Computed values

compound, space group, case, method, remark, result, experiment
hexagonal La₂O₃, P-3m1, -1.5% equibiaxial strain in (0001), DFT-PBE, -, calculated energy band gap 3.9 eV, "unstrained La2O3 (P-3m1): band gap = 5.4 eV (single crystal, optical absorption edge)"
CsPbBr2I, P4/mmm, +1.6% uniaxial strain along [110], DFT-PBEsol, -, calculated energy band gap 1.3 eV, -
trigonal HgTe, P3₂21, -, WC, -, volume 30 Å³/atom, HgTe (F-43m): volume = 33.85 Å³/atom (diffraction)
Hf4TaC5, R-3m, -, SevenNet-l3i5 (machine-learned potential), -, volume 12 Å³/atom, -
trigonal ZnCd₂SeTe₂, P3m1, -, DFT-PBE, -, bulk elastic modulus 42 GPa, -
GeSi5N8, I-4, +3% biaxial strain in the (001) plane, DFT-PBEsol, -, εzz (z normal to the (001) plane) -3.243 %, -
Zr₂La₂O₇ pyrochlore, -, -, DFT-PBE, -, calculated minimum direct band gap 3.980 eV, -
tetragonal Hf₂SrPbO₆, I-42m, -, DFT-r2SCAN, -, calculated energy band gap 4.0 eV, -
cubic LaAlO3, Pm-3m, "-3% uniaxial strain along [001], other dimensions held", HSE06@PBE, -, calculated energy band gap 4.9 eV, unstrained LaAlO3 (perovskite): band gap = 5.6 eV (d-state bandgap)
GeSiO4, Cmmm, -0.75% biaxial strain in the (001) plane, PET-OMat-S (machine-learned potential), without LO-TO splitting, highest-frequency Γ mode without LO–TO splitting 853 1/cm, -
rhombohedral Ta₂LiAgO₆, R3, -, DFT-PBE, -, Hill shear modulus 58.66 GPa; Young's modulus (Voigt–Reuss–Hill average) 149.6 GPa; elastic constant C11 192.1 GPa; elastic constant C12 54.16 GPa; elastic constant C13 72.51 GPa, -
monoclinic ordered GaSe₀.₆₂₅S₀.₃₇₅, Cm, "ε_biax = -3.6% in the (100) plane, all other strains zero", DFT (LDA), -, calculated energy band gap 1.4 eV, -
rhombohedral Cu₃TeS₃Cl, R3m, +2% equibiaxial strain in (0001), DFT-r2SCAN, -, effective mass of electrons 0.36 m₀, -
rhombohedral BiSb₃SeTe₅, R3m, -1.5% [1-100] uniaxial strain, PET-MAD-S 1.6+D3(BJ) (machine-learned potential), -, volume 32 Å³/atom, -
cubic CsO₄Cl, -, +2.4% equibiaxial strain in (001), PW91, without LO-TO splitting, highest-frequency Γ mode without LO–TO splitting 996 1/cm, -
AgInOSe, P3m1, -, MACE-MPA-0 (machine-learned potential), -, volume 21 Å³/atom, -
trigonal In₃As₂Sb, P3m1, -, B3LYP, "doubtful: the run may have ended in a false, metastable or unconverged electronic or spin state", calculated energy band gap 0.4 eV, -
ZrHfO4, Pnc2, -, DFT-PBEsol, -, effective mass of electrons 1.25 m₀, -
monoclinic Nb₂ZnCdSe₇, C2, -, DFT (LDA), doubtful: it includes the strain energy of another functional's geometry, formation energy from the elements -0.4 eV per atom, -
tetragonal ordered Cd₀.₈Hg₀.₂Se, I-4, -, HSE06@PBE, -, calculated minimum direct band gap 1.055 eV, -
tetragonal SnTlLiAs₂, P-4m2, -, MACE-MPA-0 (machine-learned potential), without LO-TO splitting, highest-frequency Γ mode without LO–TO splitting 267 1/cm, -
orthorhombic AlB₇N₈, Imm2, at a pressure of 8 GPa, PBE+D3(BJ), -, longest Al bond length in the first coordination shell 1.629 angstrom; relative volume change -13.43 %, -
rhombohedral AlScGaInO₆, R3, -1.5% [0001] uniaxial strain, MACE-MPA-0 (machine-learned potential), -, ΔE vs. the undeformed cell 1.651 meV per atom; applied uniaxial stress (σ > 0 for tension) -3.195 GPa, -
trigonal Zn₃S₂Te, P3m1, -, WC, -, volume 22 Å³/atom, -
hexagonal CdGeAs₄P₂, P-6m2, -, PBE+D3(BJ), -, volume 19 Å³/atom, -
tetragonal Mn₂Cu₂AsSb, P4mm, -, DFT-PBEsol, not the ground state, magnetic moment per atom 1.2 μB/atom, -
cubic ordered Sn₀.₅Ge₀.₅, F-43m, -, DFT (LDA), without LO-TO splitting, highest-frequency Γ mode without LO–TO splitting 238 1/cm, -
alpha-quartz SiO2, P3121, -, DFT-PBEsol, without LO-TO splitting, highest-frequency Γ mode without LO–TO splitting 1140 1/cm, "highest zone-centre phonon = 1157 cm⁻¹ (1.5 K, infrared reflectivity fit)"
Sn3GeSi2N8, Pm, +0.8% biaxial strain in the (010) plane, DFT-PBE, -, calculated minimum direct band gap 1.038 eV, -
Ba2ZrTiO6, Fm-3m, -, MACE-MPA-0 (machine-learned potential), -, volume 14 Å³/atom, -
tetragonal ZrHf₂CN₂, I4/mmm, -, MACE-MPA-0 (machine-learned potential), without LO-TO splitting, highest-frequency Γ mode without LO–TO splitting 484 1/cm, -
triclinic PtSi₃P₂, P1, -, DFT-PBE, -, volume 17 Å³/atom, -